First-principles data

cubic EuMgRuH6 (#216) / r2SCAN meta-GGA / calculated E_gap: 0.13 eV
monoclinic FeCrO2(OH)2 (#6) / r²SCAN+rVV10 / calculated E_gap: 1.14 eV
rhombohedral Na3Cu3P2 (#166) / HSEsol / calculated E_gap: 0.98 eV
K2MgF4 (I4/mmm) / an optimally tuned hybrid / calculated E_gap: 12.44 eV
RbPbBiF6 (P3) / r2SCAN meta-GGA / calculated E_gap: 5.02 eV
tetragonal NaAl2OF5 (#123) / HSE06 hybrid DFT / calculated E_gap: 7.44 eV
monoclinic LiCuNbBr7 (#12) / HSE06 hybrid DFT / calculated E_gap: 1.14 eV
hexagonal ZrTi2 (#191) / r2SCAN meta-GGA / calculated E_gap: 0.00 eV
EuIn2 (P6/mmm) / DFT (PBE) / calculated E_gap: 0.00 eV
antiperovskite La3InN (Pm-3m) / DFT (PBE) / calculated E_gap: 0.00 eV
HgTe (F-43m) / HSE06 hybrid DFT / calculated E_gap: 0.00 eV; vs measured: band gap = 0 eV (a semimetal, at an unstated temperature)
orthorhombic La3NSe3 (#62), start: r²SCAN / GW (G₀W₀@r²SCAN) / calculated E_gap: 2.26 eV